{"compound": "orthorhombic TiGe", "space_group": "Pnma, #62", "method": "PBEsol", "volume [Å³ per atom]": 15.6}
{"compound": "tetragonal Mg3Sb2", "space_group": "I-42d, #122", "method": "r²SCAN+rVV10", "volume [Å³ per atom]": 29.2, "lab value": "Mg3Sb2 (P-3m1): volume 26.18 Å³/atom (diffraction)"}
{"compound": "tetragonal HgZnSi2As4", "space_group": "I-4, #82", "method": "r2SCAN", "magnetic moment [μB per atom]": 0.00}
{"compound": "triclinic Co5Si9P", "space_group": "P-1, #2", "method": "r2SCAN", "magnetic moment [μB per atom]": 0.00}